{"formula": "LaYNi4Sn2", "sg": "No. 187", "case": "(11-20)-oriented surface, 4.3 Å thick film", "xc": "vdW-DF", "remark": "doubtful: it includes the strain energy of another functional's geometry", "surface energy per unit area [J/m2]": 1.2}
{"formula": "MgBeSi2P4", "sg": "I-4", "case": "Sb substituting for Si (site 2 of 2), 1 in 10", "xc": "DFT (LDA)", "remark": "doubtful", "net magnetic moment of the simulation cell (spin only) [μ_B]": 0.370, "largest local magnetic moment (spin contribution) [μ_B]": 0.031}
{"formula": "K4Ta3BiO12", "sg": "No. 229", "case": "Nb incorporated on the Ta sublattice, substituted fraction x = 1/6", "xc": "GW (G0W0@PBE)", "calculated max. energy gap near E_F [eV]": 2.268, "calculated E_LUMO − E_HOMO [eV]": 2.268}
{"formula": "LaY2In9", "sg": "No. 123", "case": "Pb incorporated on the In sublattice (site 3 of 4), substituted fraction x = 1/18", "xc": "DFT (LDA)", "remark": "doubtful: it includes the strain energy of another functional's geometry", "substitution energy [eV]": 0.3}
{"formula": "TiPtAl2", "sg": "No. 123", "xc": "DFT-r2SCAN", "volume per atom [Å^3/atom]": 15}
{"formula": "In6Ga2As5Sb3", "sg": "No. 8", "case": "neutral Sb vacancy (site 1 of 3), 32-atom simulation cell, with respect to the elemental phases", "xc": "r2SCAN+D4", "remark": "doubtful: it includes the strain energy of another functional's geometry", "E_f [eV]": 2.4}
{"formula": "YSc3Zn8", "sg": "No. 156", "xc": "DFT (LDA)", "DOS near E_F (about ±0.4 eV) [states/eV per atom]": 0.852}
{"formula": "TiSe2", "sg": "No. 227", "case": "(001)-oriented surface, 5.0 Å thick film", "xc": "vdW-DF3-opt2", "calculated energy band gap [eV]": 0.4, "measured": "bulk TiSe2 (1T, normal state (1x1x1), P-3m1): band gap = 0.07 eV (300 K, earlier equilibrium experiments)"}
{"formula": "Ir4Pd5", "sg": "No. 139", "xc": "DFT-r2SCAN", "DOS near E_F (about ±0.4 eV) [states/eV per atom]": 1.341}
{"formula": "Hf2Ni3Cu4", "sg": "C2/m", "case": "(001) surface, 12.0 Å film", "xc": "DFT-r2SCAN", "DOS near E_F (about ±0.2 eV) [states/eV per atom]": 0.492}
{"formula": "ScInN2", "sg": "No. 51", "case": "C incorporated on the N sublattice (next to 5 In and 1 Sc), substituted fraction x = 1/16", "xc": "DFT-r2SCAN", "substitution energy [eV]": 3.3}
{"formula": "HfTi4Mo3Si8", "sg": "No. 25", "xc": "DFT-PBEsol", "unit cell dimension a [Å]": 3.092, "b-axis lattice constant [Å]": 8.052, "c [Å]": 9.484}
{"formula": "Pt6AuGa", "sg": "No. 123", "case": "Ag incorporated on the Au sublattice, substituted fraction x = 1/4", "xc": "r2SCAN+SOC", "DOS near E_F (about ±0.4 eV) [states/eV per atom]": 0.808}
{"formula": "Al6P2As3Sb", "sg": "No. 25", "case": "neutral Al vacancy (site 6 of 6), 24-atom host supercell", "xc": "DFT-PBEsol", "remark": "doubtful", "net magnetic moment of the simulation cell (spin only) [μ_B]": 0.087, "largest local magnetic moment (spin contribution) [μ_B]": 0.008}
{"formula": "K2Ni3Se4", "sg": "No. 70", "case": "(010)-oriented surface, 10.4 Å thick film", "xc": "HISS", "E_vac − E_F [eV]": 4.4}
{"formula": "YZr2Ni9", "sg": "R-3m", "xc": "DFT-r2SCAN", "ΔE_f [eV atom⁻¹]": -0.4}
{"formula": "LiBaBi", "sg": "P63/mmc", "case": "(11-20) surface, 7.5 Å film", "xc": "DFT-HSE06", "surface energy per unit area [J/m2]": 0.7}
{"formula": "Tl5Br4I", "sg": "No. 12", "case": "(100)-oriented surface, 13.5 Å thick film", "xc": "r2SCAN-L", "remark": "doubtful: it includes the strain energy of another functional's geometry", "surface energy per unit area [J/m2]": 0.2}
{"formula": "Ti3Ga", "sg": "No. 221", "case": "(111)-oriented surface, 13.7 Å thick film", "xc": "SG4", "surface energy per unit area [J/m2]": 2.1}
{"formula": "BaFeS2O8", "sg": "P-3", "case": "neutral S vacancy, 36-atom cell", "xc": "DFT-r2SCAN", "remark": "doubtful", "net magnetic moment of the simulation cell (spin only) [μ_B]": 12, "largest local magnetic moment (spin contribution) [μ_B]": 3.236}
{"formula": "InBi", "sg": "No. 129", "case": "(101)-oriented surface, 13.8 Å thick film", "xc": "HSE12+SOC", "remark": "doubtful", "DOS near E_F (about ±0.2 eV) [states/eV per atom]": 0.236}
{"formula": "A15 Mo3Ir", "case": "Cd incorporated on the Mo sublattice, substituted fraction x = 1/24", "xc": "DFT-PBEsol", "substitution energy [eV]": 1.5}
{"formula": "HfCrRuAl", "sg": "No. 216", "xc": "DFT-PBEsol", "isotropic shear modulus μ (Hill approximation) [GPa]": 99.80, "VRH-averaged elastic modulus E [GPa]": 252.1, "C11 [GPa]": 285.0, "C12 [GPa]": 123.5, "C44 [GPa]": 115.0, "largest local magnetic moment (spin contribution) [μ_B]": 2.822}
{"formula": "barite-type BaCrO4", "case": "(100)-oriented surface, 13.5 Å thick film", "xc": "DFT-PBEsol", "E_vac − E_CBM [eV]": 3.1}
{"formula": "Cs4HClBr2", "sg": "P2/m", "case": "S substituting for Br (site 2 of 2), 1 in 8", "xc": "r2SCAN+D4", "net magnetic moment of the simulation cell (spin only) [μ_B]": 1, "largest local magnetic moment (spin contribution) [μ_B]": 0.823}
{"formula": "GaAlTe3", "sg": "No. 9", "xc": "DFT-r2SCAN", "ΔE_f [eV atom⁻¹]": -0.5}
{"formula": "Ti2Te3", "sg": "R-3", "case": "neutral Ti vacancy (6-fold site), 30-atom cell", "xc": "DFT-r2SCAN", "DOS near E_F (about ±0.4 eV) [states/eV per atom]": 0.612}
{"formula": "Nb3Se4", "sg": "No. 176", "case": "As incorporated on the Nb sublattice, substituted fraction x = 1/12", "xc": "DFT-r2SCAN", "DOS near E_F (about ±0.4 eV) [states/eV per atom]": 0.418}
{"formula": "NiSn6Bi", "sg": "No. 12", "case": "(110)-oriented surface, 10.3 Å thick film", "xc": "SevenNet-l3i5 (machine-learned potential)", "surface energy per unit area [J/m2]": 0.4}
{"formula": "Ta2N", "sg": "P-31m", "case": "Mo substituting for Ta, 1 in 18", "xc": "DFT-HSE06", "substitution energy [eV]": 1.2}
{"formula": "TiNb3Mo4", "sg": "No. 47", "case": "Hf incorporated on the Nb sublattice (site 1 of 2), Hf doping level: 8.33%", "xc": "DFT-r2SCAN", "DOS near E_F (about ±0.4 eV) [states/eV per atom]": 0.985}
{"formula": "Sr2ZnPAs", "sg": "No. 36", "case": "(110)-oriented surface, 12.2 Å thick film", "xc": "r2SCAN+D3(BJ)-ATM", "E_vac − E_CBM [eV]": 1.7}